Crystal & Space group & Theory & Result & measured \\
\hline
paramontroseite VO2 & Pnma & r2SCAN+U shifted to the HSE06 gap & long-wavelength limit of the optical refractive index n$_{∞}$ 2.42; electronic dielectric constant 5.84; refractive index at 589 nm 2.58; Δn(λ → ∞) 0.430; optical birefringence at 589 nm 0.528; E$_{onset}$ (direct absorption, α = 1/μm) 2.71 eV & VO2 (P21/c): refractive index = 2.51 (at 630 nm), electronic permittivity = 12 (295 K, infrared micro-transmission) \\
triclinic C$_{14}$H$_{17}$BF$_{2}$N$_{4}$ & P$\bar{1}$ & r2SCAN+rVV10 shifted to the HSE06 gap & long-wavelength limit of the optical refractive index n$_{∞}$ 2.27; electronic dielectric constant 5.13; Δn(λ → ∞) 1.592; optical birefringence at 589 nm 1.825; E$_{onset}$ (direct absorption, α = 1/μm) 1.44 eV; theoretical optical absorption onset relative to E$_{g}$ 0.02 eV & - \\
Ca5UN4 & C2/m & r2SCAN shifted to the HSE06 gap & long-wavelength limit of the optical refractive index n$_{∞}$ 3.24; electronic dielectric constant 10.5; refractive index at 589 nm 2.56; Δn(λ → ∞) 0.869; optical birefringence at 589 nm 0.840; E$_{onset}$ (direct absorption, α = 1/μm) 0.74 eV & - \\
rhombohedral SrMnB$_{2}$O$_{6}$ & R$\bar{3}$ & r2SCAN+U shifted to the HSE06 gap & long-wavelength limit of the optical refractive index n$_{∞}$ 2.00; electronic dielectric constant 3.99; refractive index at 589 nm 2.09; Δn(λ → ∞) 0.200; optical birefringence at 589 nm 0.244; Abbe number V$_{d}$ 14 & - \\
trigonal CdRbAsCl$_{6}$ & P312 & r2SCAN+rVV10 shifted to the HSE06 gap & long-wavelength limit of the optical refractive index n$_{∞}$ 1.88; electronic dielectric constant 3.53; refractive index at 589 nm 1.94; Δn(λ → ∞) 0.019; optical birefringence at 589 nm 0.024; Abbe number V$_{d}$ 19 & - \\
Co4Nb2O9 & P-3c1 & r2SCAN+U shifted to the HSE06 gap & long-wavelength limit of the optical refractive index n$_{∞}$ 2.21; electronic dielectric constant 4.89; refractive index at 589 nm 2.29; Δn(λ → ∞) 0.097; optical birefringence at 589 nm 0.109; Abbe number V$_{d}$ 20 & - \\
monoclinic RuAg$_{3}$F$_{7}$ & Cm & r2SCAN shifted to the HSE06 gap & long-wavelength limit of the optical refractive index n$_{∞}$ 1.91; electronic dielectric constant 3.65; refractive index at 589 nm 2.01; Δn(λ → ∞) 0.083; optical birefringence at 589 nm 0.132; E$_{onset}$ (direct absorption, α = 1/μm) 2.61 eV & - \\
orthorhombic cesium monoantimonide & P2$_{1}$2$_{1}$2$_{1}$ & r2SCAN+rVV10 shifted to the HSE06 gap & long-wavelength limit of the optical refractive index n$_{∞}$ 2.72; electronic dielectric constant 7.40; refractive index at 589 nm 3.12; Δn(λ → ∞) 0.541; optical birefringence at 589 nm 0.483; E$_{onset}$ (direct absorption, α = 1/μm) 1.20 eV & - \\
monoclinic Co$_{3}$Se$_{4}$O$_{10}$Cl$_{2}$ & C2/m & r2SCAN+U shifted to the HSE06 gap & long-wavelength limit of the optical refractive index n$_{∞}$ 1.92; electronic dielectric constant 3.70; refractive index at 589 nm 1.97; Δn(λ → ∞) 0.181; optical birefringence at 589 nm 0.203; Abbe number V$_{d}$ 30 & - \\
trigonal ordered K$_{1.5}$Na$_{0.5}$MgCl$_{4}$ & P$\bar{3}$m1 & r2SCAN+rVV10 shifted to the HSE06 gap & long-wavelength limit of the optical refractive index n$_{∞}$ 1.56; electronic dielectric constant 2.45; refractive index at 589 nm 1.58; Δn(λ → ∞) 0.018; optical birefringence at 589 nm 0.019; Abbe number V$_{d}$ 50 & - \\
double perovskite WCdSr$_{2}$O$_{6}$ & P2$_{1}$/c & r2SCAN shifted to the HSE06 gap & long-wavelength limit of the optical refractive index n$_{∞}$ 2.07; electronic dielectric constant 4.27; refractive index at 589 nm 2.12; Δn(λ → ∞) 0.012; optical birefringence at 589 nm 0.014; Abbe number V$_{d}$ 26 & - \\
C15H16N4O & P-1 & r2SCAN+rVV10 shifted to the HSE06 gap & long-wavelength limit of the optical refractive index n$_{∞}$ 1.79; electronic dielectric constant 3.20; refractive index at 589 nm 1.85; Δn(λ → ∞) 0.416; optical birefringence at 589 nm 0.486; Abbe number V$_{d}$ 18 & - \\
Rb3HoY2Se6 & C2/m & r2SCAN+rVV10 shifted to the HSE06 gap & long-wavelength limit of the optical refractive index n$_{∞}$ 2.25; electronic dielectric constant 5.07; refractive index at 589 nm 2.39; Δn(λ → ∞) 0.097; optical birefringence at 589 nm 0.133; Abbe number V$_{d}$ 12 & - \\
orthorhombic C$_{2}$H$_{6}$O$_{6}$Sr & P2$_{1}$2$_{1}$2$_{1}$ & r2SCAN+rVV10 shifted to the HSE06 gap & long-wavelength limit of the optical refractive index n$_{∞}$ 1.54; electronic dielectric constant 2.36; refractive index at 589 nm 1.55; Δn(λ → ∞) 0.063; optical birefringence at 589 nm 0.068; Abbe number V$_{d}$ 65 & - \\
monoclinic silver dichromate & C2/m & r2SCAN shifted to the HSE06 gap & long-wavelength limit of the optical refractive index n$_{∞}$ 2.59; electronic dielectric constant 6.70; refractive index at 589 nm 3.52; Δn(λ → ∞) 0.360; optical birefringence at 589 nm 1.019; E$_{onset}$ (direct absorption, α = 1/μm) 2.14 eV & - \\
monoclinic BiCsGeO$_{4}$ & P2$_{1}$/m & r2SCAN shifted to the HSE06 gap + SOC & long-wavelength limit of the optical refractive index n$_{∞}$ 1.85; electronic dielectric constant 3.43; refractive index at 589 nm 1.90; Δn(λ → ∞) 0.063; optical birefringence at 589 nm 0.075; Abbe number V$_{d}$ 25 & - \\
rhombohedral Sn$_{2}$TlNaF$_{6}$ & R3 & r2SCAN+rVV10 shifted to the HSE06 gap & long-wavelength limit of the optical refractive index n$_{∞}$ 1.75; electronic dielectric constant 3.05; refractive index at 589 nm 1.80; Δn(λ → ∞) 0.006; optical birefringence at 589 nm 0.009; Abbe number V$_{d}$ 20 & - \\
monoclinic Hg$_{3}$K$_{2}$Si$_{2}$S$_{8}$ & C2 & r2SCAN+rVV10 shifted to the HSE06 gap & long-wavelength limit of the optical refractive index n$_{∞}$ 2.26; electronic dielectric constant 5.12; refractive index at 589 nm 2.38; Δn(λ → ∞) 0.263; optical birefringence at 589 nm 0.297; E$_{onset}$ (direct absorption, α = 1/μm) 3.34 eV & - \\
rhombohedral V$_{3}$GaCoSe$_{8}$ & R3m & r2SCAN shifted to the HSE06 gap & long-wavelength limit of the optical refractive index n$_{∞}$ 3.49; electronic dielectric constant 12.2; refractive index at 589 nm 3.97; Δn(λ → ∞) 0.103; optical birefringence at 589 nm 0.065; E$_{onset}$ (direct absorption, α = 1/μm) 1.36 eV & - \\
triclinic C$_{11}$H$_{11}$NO$_{4}$S & P$\bar{1}$ & r2SCAN+rVV10 shifted to the HSE06 gap & long-wavelength limit of the optical refractive index n$_{∞}$ 1.80; electronic dielectric constant 3.25; refractive index at 589 nm 1.88; Δn(λ → ∞) 0.441; optical birefringence at 589 nm 0.580; Abbe number V$_{d}$ 11 & - \\
triclinic Mn$_{5}$Li$_{7}$O$_{12}$ & P$\bar{1}$ & r2SCAN+U shifted to the HSE06 gap & long-wavelength limit of the optical refractive index n$_{∞}$ 2.14; electronic dielectric constant 4.60; refractive index at 589 nm 2.24; Δn(λ → ∞) 0.226; optical birefringence at 589 nm 0.250; Abbe number V$_{d}$ 15 & - \\
tetragonal CrGaNiO$_{4}$ & P4$_{1}$22 & r2SCAN+U shifted to the HSE06 gap & long-wavelength limit of the optical refractive index n$_{∞}$ 2.03; electronic dielectric constant 4.12; refractive index at 589 nm 2.07; Δn(λ → ∞) 0.004; optical birefringence at 589 nm 0.005; Abbe number V$_{d}$ 33 & - \\
La2Mo3O12 & C2/c & r2SCAN shifted to the HSE06 gap & long-wavelength limit of the optical refractive index n$_{∞}$ 2.04; electronic dielectric constant 4.17; refractive index at 589 nm 2.10; Δn(λ → ∞) 0.047; optical birefringence at 589 nm 0.051; Abbe number V$_{d}$ 28 & - \\
FrLiLa2O4 & Cmcm & r2SCAN shifted to the HSE06 gap & long-wavelength limit of the optical refractive index n$_{∞}$ 1.94; electronic dielectric constant 3.78; refractive index at 589 nm 1.98; Δn(λ → ∞) 0.024; optical birefringence at 589 nm 0.026; Abbe number V$_{d}$ 35 & - \\
C32H24Cl2Cu2N4O6 & P-1 & r2SCAN+rVV10 shifted to the HSE06 gap & long-wavelength limit of the optical refractive index n$_{∞}$ 1.81; electronic dielectric constant 3.27; refractive index at 589 nm 1.85; Δn(λ → ∞) 0.482; optical birefringence at 589 nm 0.533; Abbe number V$_{d}$ 24 & - \\
double perovskite PtNiLa$_{2}$O$_{6}$ & - & r2SCAN+U shifted to the HSE06 gap & long-wavelength limit of the optical refractive index n$_{∞}$ 2.30; electronic dielectric constant 5.31; refractive index at 589 nm 2.39; Δn(λ → ∞) 0.022; optical birefringence at 589 nm 0.024; Abbe number V$_{d}$ 21 & - \\
monoclinic MnNaBO$_{3}$ & C2/c & r2SCAN+U shifted to the HSE06 gap & long-wavelength limit of the optical refractive index n$_{∞}$ 1.71; electronic dielectric constant 2.91; refractive index at 589 nm 1.73; Δn(λ → ∞) 0.050; optical birefringence at 589 nm 0.053; Abbe number V$_{d}$ 46 & - \\
orthorhombic ZrCrLiS$_{4}$ & Imma & r2SCAN shifted to the HSE06 gap & long-wavelength limit of the optical refractive index n$_{∞}$ 2.72; electronic dielectric constant 7.37; refractive index at 589 nm 3.20; Δn(λ → ∞) 0.062; optical birefringence at 589 nm 0.195; E$_{onset}$ (direct absorption, α = 1/μm) 1.96 eV & - \\
monoclinic CdO$_{2}$Cl$_{2}$ & C2/m & r2SCAN+rVV10 shifted to the HSE06 gap & long-wavelength limit of the optical refractive index n$_{∞}$ 1.67; electronic dielectric constant 2.79; refractive index at 589 nm 1.69; Δn(λ → ∞) 0.128; optical birefringence at 589 nm 0.136; Abbe number V$_{d}$ 47 & - \\
triclinic C$_{19}$H$_{14}$O$_{4}$ & P$\bar{1}$ & r2SCAN+rVV10 shifted to the HSE06 gap & long-wavelength limit of the optical refractive index n$_{∞}$ 1.81; electronic dielectric constant 3.26; refractive index at 589 nm 1.86; Δn(λ → ∞) 0.327; optical birefringence at 589 nm 0.372; Abbe number V$_{d}$ 18 & - \\
monoclinic Ti$_{3}$Sm$_{3}$O$_{8}$Se$_{2}$ & P2$_{1}$/m & r2SCAN+U shifted to the HSE06 gap & long-wavelength limit of the optical refractive index n$_{∞}$ 2.34; electronic dielectric constant 5.47; refractive index at 589 nm 2.50; Δn(λ → ∞) 0.219; optical birefringence at 589 nm 0.320; E$_{onset}$ (direct absorption, α = 1/μm) 2.19 eV & - \\
rhombohedral Cu$_{2}$TlKCl$_{6}$ & R$\bar{3}$ & r2SCAN+rVV10 shifted to the HSE06 gap & long-wavelength limit of the optical refractive index n$_{∞}$ 2.34; electronic dielectric constant 5.49; refractive index at 589 nm 2.95; Δn(λ → ∞) 0.621; optical birefringence at 589 nm 0.848; E$_{onset}$ (direct absorption, α = 1/μm) 1.33 eV & - \\